Simulation summary

Compound  Symmetry  System  experimental value  Theory  Result
Pd₂Si₅GeP₄  P1  [010] axis strained uniaxially by -3%  -  HSE  unit-cell parameter a 4.902 angstrom; cell length b 5.377 angstrom; lattice parameter c 8.154 angstrom; calculated density 4.475 g/cm³; average nearest-neighbor distance 2.280 angstrom; shortest center-to-vertex distance in the Si coordination polyhedron 2.220 angstrom
enargite-type Cu₃PSe₄  -  -2% isotropic strain within the (001) plane  Cu3PSe4 (Pmn21): a = 7.685, b = 6.656, c = 6.377 Å (diffraction, on the paper's own axes)  r²SCAN  unit-cell parameter a 7.520 angstrom; cell length b 6.534 angstrom; lattice parameter c 6.453 angstrom; calculated density 5.629 g/cm³; average nearest-neighbor distance 2.297 angstrom; shortest center-to-vertex distance in the Cu coordination polyhedron 2.365 angstrom
Lu₂NbVO₈  C2  under an applied pressure of 3 GPa  -  GGA-PBEsol  unit-cell parameter a 6.961 angstrom; cell length b 10.75 angstrom; lattice parameter c 4.955 angstrom; calculated density 7.612 g/cm³; average nearest-neighbor distance 1.871 angstrom; shortest center-to-vertex distance in the Lu coordination polyhedron 2.213 angstrom
W₂Ru₃Ni  Cm  +1.2% isotropic strain within the (100) plane  -  r²SCAN  unit-cell parameter a 8.904 angstrom; cell length b 2.754 angstrom; lattice parameter c 7.648 angstrom; calculated density 14.29 g/cm³; average nearest-neighbor distance 2.619 angstrom; shortest center-to-vertex distance in the Ni coordination polyhedron 2.622 angstrom
wurtzite ZnS  P63mc  -  a = 3.82, c = 6.26 Å (wurtzite 2H, synthetic), density = 4.09 g/cm³ (wurtzite 2H, X-ray density)  r²SCAN  unit-cell parameter a 3.805 angstrom; lattice parameter c 6.245 angstrom; calculated density 4.134 g/cm³; average nearest-neighbor distance 2.333 angstrom; minimum Zn–neighbor distance d_min 2.333 angstrom
ordered Mg₀.₅Cd₀.₅Se  P-6m2  -  -  r²SCAN  unit-cell parameter a 4.561 angstrom; lattice parameter c 5.823 angstrom; calculated density 4.665 g/cm³; average nearest-neighbor distance 2.633 angstrom; minimum Cd–neighbor distance d_min 2.633 angstrom
Ti2Sn3S5Se5  Cm  +4.5% biaxial strain in the (001) plane  -  r²SCAN+D3(BJ)  unit-cell parameter a 33.17 angstrom; cell length b 3.808 angstrom; lattice parameter c 5.800 angstrom; calculated density 4.566 g/cm³; average nearest-neighbor distance 2.559 angstrom; shortest center-to-vertex distance in the Ti coordination polyhedron 2.335 angstrom
CdZn₅Se₄Te₂  P31m  -0.8% isotropic strain within the (0001) plane  -  HSE  unit-cell parameter a 7.178 angstrom; lattice parameter c 6.898 angstrom; calculated density 5.450 g/cm³; average nearest-neighbor distance 2.507 angstrom; shortest center-to-vertex distance in the Se coordination polyhedron 2.451 angstrom; maximum first-shell Se–neighbour separation r_max 2.667 angstrom